When LaSF in P6̄m2 is calculated with DFT (LDA), the calculated band gap is 1.35 eV. Measurements on LaSF (P4/nmm) find a band gap of 2.71 eV (powder, diffuse reflectance). When KCsS₂ in Imm2 is calculated with DFT (r2SCAN), the lowest zone-centre optic mode frequency (negative when imaginary) is 73.11 1/cm. We ran DFT (PBEsol) on CaSn2Te3 in P-3m1 and found that its calculated E_g^dir is 0.487 eV. When MgCu2S2 in R-3m is calculated with TASK, the calculated band gap is 1.96 eV. When tetragonal MoB (+1.6% (100) biaxial strain) is calculated with hybrid DFT (HSE06) (remark: without LO-TO splitting), the highest optical phonon frequency at Γ is 696 1/cm. When In₂Zn₄YLaMg₂ in C222 is calculated with DFT (r2SCAN), the N(E) within ~0.4 eV of E_F is 0.478 states/eV per atom, the highest zone-center phonon frequency of the computed cell is 263.6 1/cm and the formation energy referenced to the I4̄m2 phases of MgLaZn₂In and MgYZn₂In is 3.052 meV/atom. When NiPtCaSi₂ in I4̄m2 is calculated with PET-OMat-S (machine-learned potential), the bulk elastic modulus is 112 GPa. When P in P2/m (+0.5% uniaxial strain parallel to [010]) is calculated with HSE06+D3(BJ), the calculated band gap is 0.00 eV. Measurements on unstrained P (black phosphorus, Cmce) find a band gap of 0.31 eV (single crystal, literature experiment). We ran hybrid DFT (HSE06) on L12 Ni₃Mn (-1% uniaxial strain parallel to [001]) and found that its lowest zone-centre optic mode frequency (negative when imaginary) is 203.2 1/cm. We ran DFT (LDA) on Cd2Zr2Zn in I4/mmm and found that its mean atomic volume is 18.8 Å3/atom. We ran HSE06+D3(BJ) on LiBiOSe in P4/nmm and found that its mean atomic volume is 16.7 Å3/atom. We ran r2SCAN+D3(BJ) on Ag₂HOCl in P4mm and found that its calculated density is 6.031 g cm⁻³, its avg. NN distance r_NN is 1.885 Å, its unit-cell edge length a is 4.624 Å, its c is 3.454 Å and its mean bond length between the Ag site and its 2 nearest neighbours is 2.351 Å. When Cd₃MgS₄ in P3m1 (-1.5% uniaxial strain parallel to [0001]) is calculated with DFT (LDA), the calculated E_g^dir is 1.424 eV. We ran DFT (PBEsol) on Zn₆InZr₂ in P6/mmm and found that its N(E) within ~0.2 eV of E_F is 0.519 states/eV per atom, its VRH shear modulus G is 44.46 GPa, its Young's modulus (Voigt–Reuss–Hill average) is 115.7 GPa, its C11 is 171.5 GPa, its C12 is 61.62 GPa and its C13 is 78.64 GPa. We ran PET-OMat-S+D3(BJ) (machine-learned potential) on HgCd₂Be₂Se₅ in R3m (remark: without LO-TO splitting) and found that its highest optical phonon frequency at Γ is 556 1/cm. We ran DFT (PBEsol) on Ac₄SeS₃Cl₄ in P4̄3m and found that its average high-frequency dielectric constant is 4.949, its static refractive index n(0) averaged over directions is 2.225 and its linear birefringence (e-ray index minus o-ray index) is 0.000.